Simulation summary

| Crystal | Space group | System | Functional | Result | lab value |
|---|---|---|---|---|---|
| MoRe2Te6 | C2/m | - | r2SCAN+rVV10 | a-axis lattice constant 17.48 Å; unit cell dimension b 3.462 Å; c-axis lattice parameter 8.175 Å; density 9.049 g/cm³; nearest-neighbor distance averaged over all atoms 2.658 Å; lattice angle β of the conventional cell 113.8 degrees | - |
| UNaO4 | R-3m | (0001) biaxial strain, ε = +2.4% | r²SCAN | a-axis lattice constant 4.074 Å; c-axis lattice parameter 17.08 Å; density 6.595 g/cm³; nearest-neighbor distance averaged over all atoms 2.131 Å; shortest bond length from O to its first coordination sphere 1.840 Å; maximum distance from O to its first-shell neighbors 2.358 Å | unstrained UNaO4 (R-3m): a = 3.954, c = 17.66 Å (diffraction) |
| Fe2Pd3 | Cmcm | spins parallel | GGA-PBEsol | a-axis lattice constant 13.51 Å; unit cell dimension b 4.606 Å; c-axis lattice parameter 4.342 Å; density 10.60 g/cm³; nearest-neighbor distance averaged over all atoms 2.628 Å | - |
| Cu2Pd5Sb | I4/mmm | - | GGA-PBEsol | a-axis lattice constant 4.035 Å; c-axis lattice parameter 14.11 Å; density 11.29 g/cm³; nearest-neighbor distance averaged over all atoms 2.626 Å | - |
| Te2Se | P63mc | +1.5% uniaxial strain along [0001] | HSE06+D3 | a-axis lattice constant 4.034 Å; c-axis lattice parameter 12.99 Å; density 6.060 g/cm³; nearest-neighbor distance averaged over all atoms 2.870 Å; shortest bond length from Se to its first coordination sphere 2.816 Å; maximum distance from Se to its first-shell neighbors 2.816 Å | - |
| InSc2N | R-3m | - | r²SCAN | a-axis lattice constant 3.274 Å; c-axis lattice parameter 22.23 Å; density 5.279 g/cm³; nearest-neighbor distance averaged over all atoms 2.465 Å; shortest bond length from In to its first coordination sphere 3.134 Å; maximum distance from In to its first-shell neighbors 3.274 Å | - |
| Ge2Si | I4/mmm | initial space group I4/mmm | r²SCAN | a-axis lattice constant 4.453 Å; c-axis lattice parameter 5.818 Å; density 4.989 g/cm³; nearest-neighbor distance averaged over all atoms 2.660 Å; smallest separation between any silicon atom and another atom 2.660 Å | - |
| silicon carbide | P3m1 | (11-20) biaxial strain, ε = -1% | GGA-PBEsol | a-axis lattice constant 3.058 Å; c-axis lattice parameter 12.47 Å; density 3.274 g/cm³; nearest-neighbor distance averaged over all atoms 1.871 Å; shortest bond length from Si to its first coordination sphere 1.870 Å; maximum distance from Si to its first-shell neighbors 1.880 Å | unstrained SiC (phase not stated): density 3211 kg/m³ |
| RuZr2Ge2 | P4/mbm | -1% axial strain in the [110] direction | r²SCAN | a-axis lattice constant 6.447 Å; c-axis lattice parameter 4.184 Å; density 8.190 g/cm³; nearest-neighbor distance averaged over all atoms 2.581 Å; shortest bond length from Zr to its first coordination sphere 2.706 Å; maximum distance from Zr to its first-shell neighbors 3.380 Å | - |
| Cd5Cu | P4/mmm | - | r²SCAN | a-axis lattice constant 3.099 Å; c-axis lattice parameter 12.34 Å; density 8.765 g/cm³; nearest-neighbor distance averaged over all atoms 2.928 Å; smallest separation between any copper atom and another atom 2.757 Å | - |
| C8H9NOS | P-1 | P = 1.5 GPa | HSE06+D3 | a-axis lattice constant 5.525 Å; unit cell dimension b 7.978 Å; c-axis lattice parameter 9.235 Å; density 1.539 g/cm³; nearest-neighbor distance averaged over all atoms 1.145 Å; shortest bond length from S to its first coordination sphere 1.662 Å | - |
| Al10Ru2NbTaTi2 | I4/mmm | - | r²SCAN | a-axis lattice constant 5.387 Å; c-axis lattice parameter 16.85 Å; density 5.716 g/cm³; nearest-neighbor distance averaged over all atoms 2.690 Å | - |